DFT results

According to MACE-MPA-0 (machine-learned potential), ReTcB$_{4}$ (space group C2/m, #12) (under biaxial strain of +1.5% in the (001) plane) has an average volume per atom of 9.2 Å³ per atom. According to PBE+U, Mn$_{2}$FeAs$_{2}$O$_{8}$ (space group P2$_{1}$/c, #14) has a total magnetic moment per atom of 0.00 μB/atom. At the PBEsol+D3(BJ) level, ordered Ga$_{0.875}$Al$_{0.125}$P (space group P$\bar{4}$m2, #115) (under biaxial strain of +2.4% in the (001) plane) shows a conduction-band effective mass of 0.32 mₑ. According to PBEsol, ordered SrHf$_{0.5}$Ti$_{0.5}$O$_{3}$ (space group P4/mmm, #123) (uniaxial strain ε = +2% along [100]) has an average volume per atom of 12.9 Å³ per atom. According to PET-OMat-S (machine-learned potential), B2 AuZn (space group Pm-3m) (at 10 GPa) has an average volume per atom of 15.0 Å³ per atom. Measurements on AuZn (Pm-3m) at ambient pressure find a volume of 15.58 Å³/atom (diffraction). According to GLLB-SC, laurite (ruthenium disulfide) (remark: doubtful) has a hole eff. mass (directional harmonic avg.) of 1.057 mₑ. According to SevenNet-0 (machine-learned potential), Hf$_{2}$ZrNbO$_{8}$ (space group P$\bar{4}$2m, #111) has a min. optical phonon freq. at Γ (imag. as negative) of 42.83 cm-1. At the vdW-DF-C09 level, rock-salt titanium nitride shows an average volume per atom of 9.4 Å³ per atom. In experiments on TiN (Fm-3m), the volume is 9.51 Å³/atom (diffraction). According to PBEsol, CuH$_{2}$OCl (space group Cmcm, #63) has a theoretical density of 3.383 g/cc, an average nearest-neighbor distance of 1.431 angstrom, an a of 8.133 angstrom, a unit-cell edge length b of 7.705 angstrom, a lattice constant c of 7.331 angstrom and an average Cu-site bond length (2 nearest neighbors) of 2.062 angstrom. At the PBE level, ordered In$_{1.25}$Ga$_{0.75}$O$_{3}$ (space group P1, #1) (under biaxial strain of +2% in the (001) plane) (remark: doubtful) shows a hole eff. mass (directional harmonic avg.) of 3.175 mₑ. At the HSE06@PBE level, Hf$_{3}$Si$_{3}$N$_{8}$ (space group Pm, #6) shows a computed E$_{g}$^dir of 3.550 eV. At the HSE06@PBE level, a sheet of BiSbTe3 (+3% biaxial strain in its plane) shows a computed band gap E$_{g}$ of 0.91 eV.